| crystal | space group | case | experimental value | method | remark | result |
|---|---|---|---|---|---|---|
| Hf6S10TeSe | - | 2D sheet, biaxial in-plane strain ε = +3% | - | DFT-PBE | - | calculated lowest direct band-gap energy E_dir 1.035 eV |
| CdSeO3 | #62 | +2.25% [010]/[100] shear strain | - | DFT-PBEsol | - | elastic strain energy 0.422 meV atom⁻¹; τ 0.429 GPa |
| MoCrC2 | #166 | - | - | SevenNet-0 (machine-learned potential) | - | ΔE_f 0.07 eV atom⁻¹ |
| Zn2CdMgO4 | #156 | biaxial ε_∥ = -1%, (0001) plane | - | DFT-PBE | - | volume per atom 13.3 Å3/atom |
| 15R-ZnS | - | - | volume 19.85 Å³/atom (15-layer polytype, diffraction) | PET-MAD-S 1.6 (machine-learned potential) | - | volume per atom 19.6 Å3/atom |
| 4H-SiC | - | biaxial ε_∥ = +1%, (10-10) plane | - | MACE-MPA-0 (machine-learned potential) | - | elastic strain energy 3.355 meV atom⁻¹; direction-averaged in-plane stress σ_ip (positive for tension) 5.003 GPa |
| ZrVS4 | P-6m2 | - | - | DFT (LDA) | - | volume per atom 18.3 Å3/atom |
| ZnMg2O3 | #164 | - | - | BLYP+D3 | doubtful: it includes the strain energy of another functional's geometry | ΔE_f -2.58 eV atom⁻¹ |
| Sr2CdP2 | Ibam | on the lattice of Sr2ZnP2 | - | DFT-HSE06 | - | calculated band-gap energy 1.42 eV |
| Si2GeO6 | #5 | biaxial ε_∥ = +0.8%, (010) plane | - | rigid-ion Morse (force field) | - | lowest q = 0 optical phonon frequency ν_opt (minus sign if imaginary) 131.3 cm⁻¹ |
| ordered Sn0.25Si0.75O2 | #160 | - | - | SevenNet-0 (machine-learned potential) | - | volume per atom 19.8 Å3/atom |
| NbLiO3 | #14 | under uniaxial strain of +3% in the [010] direction | - | PET-OMat-S (machine-learned potential) | - | elastic strain energy 3.696 meV atom⁻¹; uniaxial stress σ (positive in tension) 3.097 GPa |
| Ni3Fe5Ti2Zr2 | #194 | - | - | DFT-PBE | - | net spin moment 0.49 μ_B/atom |
| RuZrSr2O6 | #87 | biaxial ε_∥ = +2%, (001) plane | - | MACE-MPA-0 (machine-learned potential) | - | elastic strain energy 8.514 meV atom⁻¹; direction-averaged in-plane stress σ_ip (positive for tension) 4.981 GPa |
| Al2GaScSb4 | #8 | - | - | DFT-PBEsol | doubtful: it includes the strain energy of another functional's geometry | ΔE_f -0.15 eV atom⁻¹ |
| Mo2ZrHfN4 | #25 | biaxial ε_∥ = -2%, (001) plane | - | DFT-r2SCAN | - | a-axis lattice constant 2.937 Å; b-axis length 5.455 Å; c-axis lattice parameter 5.273 Å; mass per unit volume 10.18 g cm⁻³; average nearest-neighbor distance ⟨d_NN⟩ 2.188 Å; minimum first-shell distance around N 2.179 Å |